With DFT (PBE), we obtain for SrGa4 (I4/mmm, no. 139) a N(E) within ~0.2 eV of E_F of 0.212 states/eV per atom.
Calculations on Ga3Al3AsP5 (P1, no. 1) (P = 1.5 GPa) with DFT (PBE) yield a direction-averaged hole mass m_h (harmonic mean) of 0.266 m_0.
Calculations on Pd3Bi2AlI2 (I-4m2) with PBE+D3(BJ) yield a mean atomic volume of 24.5 A^3/atom.
Calculations on Ta4Co6RhCu (Cm) (-2.4% biaxial strain in the (100) plane) with DFT (PBEsol) yield a mean atomic volume of 12.4 A^3/atom.
With r2SCAN+D3(BJ), we obtain for tetraphosphorus pentasulfide (P4S5) (P2_1/m, no. 11) (ε_[001] = +0.75%, uniaxial) (remark: doubtful) an electron band mass of 0.87 m_0.
With MACE-MPA-0 (machine-learned potential), we obtain for IrRu2Co (P-6m2, no. 187) an elastic stiffness constant C44 of 147.8 GPa, a Poisson's ratio (Hill) of 0.270, a polycrystalline longitudinal elastic wave velocity v_l of 6.270 km s⁻¹, a S-wave velocity of the polycrystalline material of 3.521 km s⁻¹ and a Debye temperature derived from elastic moduli of 491.1 K.
Calculations on TiMoGe2 (P-6m2, no. 187) with SevenNet-l3i5 (machine-learned potential) yield a mean atomic volume of 16.3 A^3/atom.
With MACE-MPA-0 (machine-learned potential), we obtain for Ca2SbPO6 (Fm-3m, no. 225) (P = 8 GPa) a wavenumber of the lowest-lying optical phonon at the Brillouin zone centre (negative if imaginary) of -229.1 cm⁻¹.
Calculations on a 2D sheet of zirconium disulphide (ZrS2) (+0.75% uniaxial strain along the shortest lattice vector) with DFT (LDA) (remark: without LO-TO splitting) yield a maximum zone-center phonon frequency (no LO-TO splitting) of 343 cm⁻¹.
With DFT (PBEsol), we obtain for Pt2Ni2GeSi3 (Pm, no. 6) (-0.8% isotropic strain within the (001) plane) a N(E) within ~0.2 eV of E_F of 0.249 states/eV per atom, an E_strain of 1.564 meV atom⁻¹ and a mean in-plane stress (negative in compression) of -2.270 GPa.
Experiment gives LiCl (phase not stated) a band gap of 9.4 eV (minimum gap). With PBE+U, we obtain for wurtzite lithium chloride a calculated bandgap energy of 5.98 eV.
With DFT (PBE), we obtain for PdNiGeSi (Pmn21) (+1.5% shear strain between [100] and [010]) a N(E) within ~0.2 eV of E_F of 0.280 states/eV per atom, an E_strain of 0.829 meV atom⁻¹ and a shearing stress of 1.240 GPa.
With MACE-MPA-0 (machine-learned potential), we obtain for NbSi (Cmmm) an enthalpy of formation of -0.32 eV per atom.
With rev-vdW-DF2, we obtain for WMoTe4 (P-6m2, no. 187) (P = 1.5 GPa) a wavenumber of the lowest-lying optical phonon at the Brillouin zone centre (negative if imaginary) of 28.83 cm⁻¹.
With DFT (PBE), we obtain for W6Cr7 (R-3m) a unit cell dimension a of 4.821 angstrom, a c of 26.64 angstrom, a ρ_calc of 13.63 g/cm³, a mean distance to the closest neighbouring atom of 2.530 angstrom, a minimum first-shell coordination distance d_min of Cr of 2.393 angstrom and a longest Cr–X distance (X = first-shell neighbor) of 2.869 angstrom.
With DFT (r2SCAN), we obtain for Nb2CuAl (Pmmm, no. 47) a calculated bandgap energy of 0.00 eV.
With rVV10, we obtain for TaWO4 (P-6m2) (-1.5% biaxial strain in the (0001) plane) a unit cell dimension a of 2.885 angstrom, a c of 9.895 angstrom, a ρ_calc of 9.983 g/cm³, a mean distance to the closest neighbouring atom of 2.069 angstrom, a minimum first-shell coordination distance d_min of W of 2.071 angstrom and a longest W–X distance (X = first-shell neighbor) of 2.071 angstrom.
With DFT (PBE), we obtain for B2 PdCu (Pm-3m, no. 221) (remark: doubtful) a N(E) within ~0.2 eV of E_F of 0.664 states/eV per atom.
When unstrained La2O3 (Ia-3) is measured, the volume is 18.62 Å³/atom (diffraction). Calculations on A-type lanthanum sesquioxide (ε_[0001] = -2%, uniaxial) with SevenNet-l3i5+D3(BJ) (machine-learned potential) yield a mean atomic volume of 16.0 A^3/atom.
Calculations on BNT (NaBiTi2O6) (C2/m, no. 12) with MACE-MPA-0 (machine-learned potential) yield a ΔE relative to R3 of 10.83 meV atom⁻¹.
Calculations on Ti2PBr (P-6m2, no. 187) with DFT (PBE) yield a mean atomic volume of 17.1 A^3/atom.
In the lab, Sb2SeTe2 (R-3m) shows a bulk modulus of 44 GPa (powder, high-pressure X-ray diffraction). With PBE+D3(BJ), we obtain for Sb2SeTe2 (R3m, no. 160) a K_0 of 42 GPa.
Calculations on a 2D sheet of Hf2SSe3 (+3% equibiaxial in-plane strain) with HSE06@PBE yield an E_vac − E_CBM of 4.58 eV.
With PET-OMat-S (machine-learned potential), we obtain for a 2D sheet of HfTaS2Te2 (+0.5% equibiaxial in-plane strain) an E_strain of 0.420 meV atom⁻¹ and a mean in-plane 2D stress (positive = tensile) of 0.348 N/m.